Calculated properties

Within PBE+D3(BJ), Hf2ZrS6 (C2/m) ((001) biaxial strain, ε = +1.5%) is found to have a lattice parameter along the a axis of 19.04 Å, a b of 3.666 Å, a c-axis lattice parameter of 5.707 Å, a calculated density of 5.342 g cm⁻³, an average nearest-neighbour interatomic distance of 2.548 Å and a d_min(S–first shell) of 2.545 Å.

Within PET-OMat-S (machine-learned potential), InGaAlN3 (P3m1) is found to have a Hill-averaged shear modulus GH of 86.96 GPa, a modulus of elasticity (Hill average) of 219.2 GPa, a c11 of 283.3 GPa, a c12 of 87.59 GPa, a c13 of 72.92 GPa and a c33 of 341.4 GPa.

Within DFT-LDA, ordered Sn0.25Si0.75O2 (C2) (at 3 gigapascals) is found to have an atomic volume of 12 Å^3/atom.

Within GGA-PBE, beta-GaAlO3 (C2/m) ((010) biaxial strain, ε = +2.4%) is found to have a longest Al bond length in the first coordination shell of 2.041 Å and a strain along the (010) plane normal of -1.031 %.

La3Ta2N3O4 (I-4m2) (ε_[110] = -2.25%, uniaxial) was studied in PW91, where its D(E) averaged from about 0.4 eV below to about 0.4 eV above EF equals 0.259 states/eV per atom.

An atomically thin sheet of CoCrCl6 (uniaxial Δa/a0 = +4% at fixed transverse dimensions, with a the shortest lattice vector) was studied in DFT-LDA, where its conduction band minimum below the vacuum level equals 5.5 eV.

CuAu (Pm-3m) was studied in GGA-PBEsol, where its heat of formation equals 0.0 eV/atom. Measurements on CuAu (P4/mmm) find a formation enthalpy of -18 kJ/mol (at 320 K, by liquid tin solution calorimetry).

Rb4PtPdF12 (R-3m) was studied in PW91, where its calculated smallest direct gap equals 1.608 eV.

Na6MnO4 (P63mc) was studied in PET-OMat-S (machine-learned potential), where its c44 equals 21.51 GPa, its Poisson's ratio (Voigt–Reuss–Hill average) equals 0.318, its longitudinal sound velocity vl (polycrystalline) equals 5.294 km/s, its transverse sound velocity vt of the polycrystalline aggregate equals 2.736 km/s and its elastic Debye temperature θD equals 376.7 K.

Within r²SCAN+rVV10, Ta2Mo2SSe7 (P3m1) is found to have a D(E) averaged from about 0.4 eV below to about 0.4 eV above EF of 0.333 states/eV per atom.

Within GGA-PBEsol, ordered Ta0.5Nb0.5N (P-6m2) is found to have a lattice parameter along the a axis of 2.929 Å, a c-axis lattice parameter of 11.46 Å, a calculated density of 11.77 g cm⁻³, an average nearest-neighbour interatomic distance of 2.212 Å, a d_min(Ta–first shell) of 2.209 Å and a longest Ta bond length in the first coordination shell of 2.218 Å.

Co4Hf4Ge7 (I4/mmm) (+1% (001) biaxial strain, out-of-plane dimension fixed) was studied in r²SCAN, where its calculated bandgap energy equals 0.0 eV.

Within GGA-PBEsol, lepidocrocite (HFeO2) (Cmcm) (at 2.5 gigapascals) (remark: not the ground state) is found to have a net magnetic moment μ of 0.3 μB/atom.

Within AM05, TaWCo6 (P-6m2) is found to have a D(E) averaged from about 0.2 eV below to about 0.2 eV above EF of 0.977 states/eV per atom.

Within optB88-vdW, ScGaSe2Te (R3m) is found to have a heat of formation of -1.0 eV/atom.

Within PET-MAD-S 1.6+D3(BJ) (machine-learned potential), ordered Cd0.5Zn0.5F2 (Cmmm) (at 3 gigapascals) (remark: without LO-TO splitting) is found to have a top zone-centre optical mode of 531 cm-1.

AgNiAl3 (P3m1) was studied in GGA-PBE (remark: without LO-TO splitting), where its top zone-centre optical mode equals 357 cm-1.

CdHgPCl (Pmm2) (-2.4% biaxial strain in the (010) plane) was studied in r²SCAN+rVV10, where its calculated smallest direct gap equals 1.349 eV.

Within AM05, 4H-ZnS (P63mc) ((0001) biaxial strain, ε = +0.8%) is found to have an atomic volume of 19 Å^3/atom. As measured, unstrained ZnS (4-layer polytype, P63mc) has a volume of 19.81 Å³/atom (diffraction).

Sc3B2N5 (C2/m) was studied in PET-OMAD-S (machine-learned potential), where its lowest zone-center optical phonon frequency (negative if imaginary) equals -483.2 cm-1.

Within rigid-ion Morse (force field), ordered Mg0.75Zn0.25O (R-3m) is found to have an incompressibility of 173 GPa.

ordered W0.5Mo0.5Se2 (P-3m1) was studied in vdW-DF-C09, where its calculated bandgap energy equals 0.8 eV. Measurements on W0.5Mo0.5Se2 (monolayer, P63/mmc) find an optical gap of 1.63 eV (monolayer, 12 K, photoluminescence).

SbGaP2 (P3m1) (at 6 gigapascals) was studied in GGA-PBE, where its lattice parameter along the a axis equals 3.745 Å, its c-axis lattice parameter equals 7.663 Å, its calculated density equals 4.523 g cm⁻³, its average nearest-neighbour interatomic distance equals 2.395 Å and its mean Sb-site bond distance (CN = 4) equals 2.714 Å.

Within MACE-MPA-0 (machine-learned potential), Ge11C (P3m1) is found to have a c44 of 31.25 GPa, a Poisson's ratio (Voigt–Reuss–Hill average) of 0.273, a Vickers hardness (empirical model) of 5.498 GPa, a longitudinal sound velocity vl (polycrystalline) of 4.737 km/s, a transverse sound velocity vt of the polycrystalline aggregate of 2.647 km/s and an elastic Debye temperature θD of 315.0 K.